formula, symmetry, system, functional, remark, result, observed
L11 PtCu, #166, -, r²SCAN, -, unit-cell parameter a 2.717 Å; unit-cell edge length c 12.81 Å, "a = 2.7, c = 12.9 Å (L1_1 (rhombohedral, ordered))"
rutile SnO2 (100), #136, d_slab = 11.9 Å, GGA-PBEsol, -, γ_surf 1.3 J m-2, -
β-Y2Si2O7 (110), -, d_slab = 10.8 Å, PBE0@PBE, -, electron affinity χ 1.4 eV, -
hexagonal RbTiPBr2 (11-20), #187, d_slab = 4.2 Å, GGA-PBE, doubtful: it includes the strain energy of another functional's geometry, γ_surf 0.1 J m-2, -
orthorhombic CrSb2 (001), #58, d_slab = 6.3 Å, GGA-PBEsol, -, E_vac − EF 4.2 eV, -
CrSi2-type TaGe2 (0001), -, d_slab = 6.8 Å, rSCAN, doubtful: it includes the strain energy of another functional's geometry, γ_surf 1.9 J m-2, -
rhombohedral ordered In0.5Al0.5N (11-20), #160, d_slab = 6.6 Å, GGA-PBEsol, -, γ_surf 1.6 J m-2, -
monoclinic Na2Zn2S3, #14, "Pb substitutional on Na (Pb_Na), 1 of 8 replaced", GGA-PBE, -, net spin magnetization integrated over the cell 1.001 Bohr magnetons; maximum spin magnetic moment on a single atom 0.192 Bohr magnetons, -
trigonal TaSi3C4, #156, "Nb substitutional on Ta (Nb_Ta), 1 of 4 replaced", GGA-PBE, -, DOS near EF (about ±0.4 eV) 0.235 states/eV per atom, -
orthorhombic Ta2NbN3, #25, -, GGA-PBEsol, doubtful, DOS near EF (about ±0.4 eV) 0.119 states/eV per atom, -
W2MoS6, Cm, "sheet, 2 layers", HSE06@PBE, doubtful, electron affinity χ 3.6 eV, -
beta-MnB (001), -, d_slab = 4.1 Å, GGA-PBEsol, doubtful, DOS near EF (about ±0.2 eV) 0.449 states/eV per atom; spin polarization P close to the Fermi level 42.50 %; maximum spin magnetic moment on a single atom 2.724 Bohr magnetons, -
trigonal In4TeSe2S, #156, "Sb substitutional on Te (Sb_Te), 1 of 4 replaced", PBE+D3(BJ), -, "unit-cell parameter a 4.030 Å; unit-cell edge length c 17.09 Å; doped-site bond distance d_avg, averaged over the 3 nearest neighbours 2.842 Å; atomic volume change ΔΩ/Ω0 -1.021 %", -
α-quartz GeO2, P3121, "(0001) surface, 9.6 Å film", GGA-PBE, -, γ_surf 0.5 J m-2, -
trigonal TiSiC2 (11-20), #156, d_slab = 8.1 Å, RPBE, doubtful: it includes the strain energy of another functional's geometry, γ_surf 1.7 J m-2, -
Ge3N4, P31c, "neutral N interstitial, 28-atom cell", HSE06@PBE, -, calculated widest DOS gap near the Fermi level EF 2.080 eV; calculated E_gap (HOMO-LUMO) 2.080 eV; net spin magnetization integrated over the cell 1 Bohr magnetons; maximum spin magnetic moment on a single atom 0.177 Bohr magnetons, -
HfNb2CN2, P-3m1, "O substituting for C, 1 in 4", GGA-PBEsol, -, DOS near EF (about ±0.4 eV) 0.299 states/eV per atom, -
TaWS4, Cm, "sheet, 1 layer", rev-vdW-DF2, -, cleavage energy 0.5 J m-2, -
eta-Zr4Ru2N, -, "W substitutional on Zr (W_Zr) (6-fold site), 1 of 16 replaced", GGA-PBEsol, doubtful, substitution energy 0.8 eV, -
orthorhombic As2O3, #43, "two-dimensional (2D) nanosheet, 1 monolayer", PBE+D3(BJ), -, electron affinity χ 2.1 eV, -
tetragonal GaAlWO6 (100), #113, d_slab = 9.2 Å, LDA, doubtful: it includes the strain energy of another functional's geometry, γ_surf 1.4 J m-2, -
SrCo2As2, I4/mmm, "(101) surface, 3.8 Å film", vdW-DF-cx, doubtful, E_vac − EF 4.2 eV, -
cubic NiSi2, #225, "neutral Si vacancy (V_Si), periodic cell with 24 atoms", r²SCAN, -, DOS near EF (about ±0.4 eV) 0.232 states/eV per atom, -
zinc-blende ZnS, F-43m, "(110) surface, 17.1 Å film", RPBE, -, ionization potential (IP) 6.0 eV, "ionisation energy 7.5 eV ((110) face, photoemission)"